{"formula": "monoclinic Pt9Ge5As", "sg": "#11", "case": "middle dopant–dopant configuration", "xc": "PET-OMat-S (machine-learned potential)", "defect–defect interaction energy (negative if attractive) [eV]": 0.024}
{"formula": "IrCuZnGa", "sg": "I-4m2", "case": "(100) surface, 5.7 Å film", "xc": "TM", "electron work function [eV]": 4.63}
{"formula": "trigonal Ga2Al4N3As3", "sg": "#156", "case": "Hg on the Al site (Hg_Al) (next to 4 As), substituted fraction x = 1/12", "xc": "optB86b-vdW", "near-Fermi-level density of states (DOS, window half-width ≈ 0.4 eV) [states/eV per atom]": 0.134}
{"formula": "cubic Ti-Ir-Bi compound Ti6IrBi", "sg": "#200", "case": "Ni on the Ir site (Ni_Ir), substituted fraction x = 1/4", "xc": "r2SCAN meta-GGA", "near-Fermi-level density of states (DOS, window half-width ≈ 0.4 eV) [states/eV per atom]": 1.021}
{"formula": "monoclinic vanadium trichloride (VCl3)", "sg": "#12", "xc": "r2SCAN+D3(BJ)", "mean atomic volume [Å³/atom]": 22.6, "experiment": "VCl3 (R-3): volume = 22.62 Å³/atom (diffraction)"}
{"formula": "TiNi2Si3", "sg": "I4/mmm", "case": "(101) surface, 3.7 Å film", "xc": "r2SCAN+rVV10", "near-Fermi-level density of states (DOS, window half-width ≈ 0.2 eV) [states/eV per atom]": 0.504}
{"formula": "tetragonal rutile tin(IV) oxide", "case": "Ta on the Sn site (Ta_Sn), substituted fraction x = 1/8", "xc": "mTASK", "calculated largest Eg near the Fermi energy [eV]": 2.995, "calculated energy of the lowest unoccupied state relative to the highest occupied state [eV]": 0.000, "experiment": "undoped SnO2 (rutile, P42/mnm): band gap = 3.7 eV"}
{"formula": "CoPt3Cu2", "sg": "Pmm2", "case": "(110) surface, 4.3 Å film", "xc": "r2SCAN meta-GGA", "electron work function [eV]": 5.30}
{"formula": "monoclinic barium indium telluride Ba2InTe4", "sg": "#11", "case": "Y on the Ba site (Y_Ba) (11-fold site), substituted fraction x = 1/8", "xc": "r2SCAN+SOC", "remark": "doubtful: the cells may differ in a second way, such as a distortion that only some of them made, so their differences needn't come from the stated change", "near-Fermi-level density of states (DOS, window half-width ≈ 0.4 eV) [states/eV per atom]": 0.130}
{"formula": "tetragonal lanthanum iridium rhodium germanide La2Ir3RhGe4", "sg": "#115", "xc": "HSE06 hybrid DFT", "near-Fermi-level density of states (DOS, window half-width ≈ 0.4 eV) [states/eV per atom]": 0.416}
{"formula": "Ga4BiSb3S8", "sg": "R-3m", "xc": "r2SCAN meta-GGA", "formation energy [eV per atom]": -0.24}
{"formula": "tetragonal Ta-Rh-Ni-Zn compound TaRhNiZn (100) surface", "sg": "#119", "case": "7.7 Å thick film", "xc": "r2SCAN meta-GGA", "surface energy per unit area [J/m^2]": 2.40}
{"formula": "ilmenite-type SnTiO3", "sg": "#148", "case": "isolated sheet, 1L", "xc": "r2SCAN+rVV10", "IP [eV]": 5.77}
{"formula": "tetragonal Mg-Ta-Rh compound MgTaRh2 (110) surface", "sg": "#123", "case": "4.3 Å thick film", "xc": "HSEsol+SOC", "remark": "doubtful: it includes the strain energy of another functional's geometry", "surface energy per unit area [J/m^2]": 2.02}
{"formula": "tetragonal nickel tantalate (NiTa2O6)", "sg": "#136", "case": "Sc on the Ta site (Sc_Ta), substituted fraction x = 1/8", "xc": "HSE06 hybrid DFT", "remark": "doubtful", "calculated largest Eg near the Fermi energy [eV]": 1.506}
{"formula": "rhombohedral Sr-Mg-Au-Al compound SrMg2Au4Al", "sg": "#166", "xc": "DFT (PBEsol)", "mean atomic volume [Å³/atom]": 20.2}
{"formula": "hexagonal nickel tin telluride Ni2SnTe2", "sg": "#194", "case": "isolated sheet, 2 ML", "xc": "r2SCAN+D3(BJ)", "cleavage energy [J/m^2]": 0.66}
{"formula": "rhombohedral PbCdSTe", "sg": "#160", "xc": "PET-OMat-S (machine-learned potential)", "formation energy [eV per atom]": -0.40}
{"formula": "In2Au2Sn", "sg": "P-3m1", "case": "(0001) surface, 12.8 Å film", "xc": "vdW-DF3-opt2", "remark": "doubtful", "near-Fermi-level density of states (DOS, window half-width ≈ 0.2 eV) [states/eV per atom]": 0.401}
{"formula": "LuGe2TaO8", "sg": "I-4", "case": "neutral O vacancy (site 2 of 2), 24-atom cell", "xc": "HSE12", "calculated largest Eg near the Fermi energy [eV]": 3.793, "calculated energy of the lowest unoccupied state relative to the highest occupied state [eV]": 3.793}
{"formula": "lithium niobate-type magnesium titanium trioxide", "case": "Sc on the Ti site (Sc_Ti), substituted fraction x = 1/8", "xc": "DFT (PBEsol)", "remark": "doubtful: the moment doesn't fit the electron count, so bands are partly filled on this k-mesh", "total spin moment ms of the cell [Bohr magnetons]": 0.888, "maximum site-projected spin moment [Bohr magnetons]": 0.086}
{"formula": "tetragonal Zr-In-Al compound Zr2InAl (110) surface", "sg": "#123", "case": "8.6 Å thick film", "xc": "DFT-LDA", "electron work function [eV]": 4.07}
{"formula": "tetragonal Ti-Mo-Ru compound Ti2Mo2Ru", "sg": "#139", "case": "Sc on the Ti site (Sc_Ti), substituted fraction x = 1/10", "xc": "r2SCAN+D3(BJ)-ATM", "substitution energy E_sub [eV]": 0.71}
{"formula": "wurtzite zinc(II) sulfide", "case": "Na on the Zn site (Na_Zn), substituted fraction x = 1/18", "xc": "HSE06 hybrid DFT", "remark": "doubtful: it includes the strain energy of another functional's geometry", "substitution energy E_sub [eV]": 2.00}